DFT results

Calculations on Gd2Pt [Pnma] with DFT-r2SCAN yield a ρ_calc of 10.97 g/cm³, an E_compound − E_competing phases of 10 meV/atom, an energy of cohesion of 5.49 eV atom⁻¹ and a density of states at the Fermi level of 0.85 per eV per atom.
Calculations on Sr2InTaO6 [Fm-3m] with DFT-HSE06 yield a calculated minimum direct band gap of 5.98 eV, a ρ_calc of 6.92 g/cm³ and an E_compound − E_competing phases of 39 meV/atom. In experiments on Sr2InTaO6 (P21/c), the band gap is 3.84 eV (powder, diffuse reflectance).
Calculations on U5P2S3 [R-3m] with DFT-r2SCAN yield a V/N of 22.2 Å3/atom.
With r²SCAN+rVV10, we obtain for TiOsS2I2 [Imm2] a calculated band-gap energy of 0.41 eV.
Calculations on SrTcRhSi2 [P4/nmm, No. 129] with DFT-r2SCAN yield a bulk modulus of 86 GPa.
Calculations on K2Li3MnS4 [Ibam, No. 72] with DFT-r2SCAN yield a formation energy from the elements of -1.31 eV atom⁻¹.
With DFT-r2SCAN, we obtain for Li5Ca2Zr3N7 [R3m, No. 160] a net magnetic moment μ of 0.00 μ_B/atom.
With DFT-HSE06, we obtain for Ba2BiTaO6 [R-3] a calculated band-gap energy of 3.61 eV. Experimentally, Ba2BiTaO6 (R-3) has a band gap of 3.2 eV (film, 40 nm, optical absorption).